Crystal	Space group	Theory	Volume [Å³ per atom]	lab value
Cs3AuF2	Pmc21	r2SCAN+rVV10	32	-
K3Ag2VCl9	P-3m1	r2SCAN+U+rVV10	25	-
SnAgSeS	P4mm	r2SCAN+rVV10	23	-
KLiSe2	I-42d	r2SCAN+rVV10	28	-
RhNi2Cr	Pmm2	r²SCAN	12	-
NiRe2O8·4H2O	P-1	r2SCAN+U+rVV10	11	volume 11.75 Å³/atom (diffraction)
TiNiLu2O6	R-3	r2SCAN+U	11	-
AlCoO3	R-3	r2SCAN+U	9	-
ZrTaGe2Sb2	P4mm	r²SCAN	20	-
Cu4SbP10	R3m	r²SCAN	18	-
TaMo3	Immm	r²SCAN	16	-
Pt6Pd5Rh	Immm	r²SCAN	15	-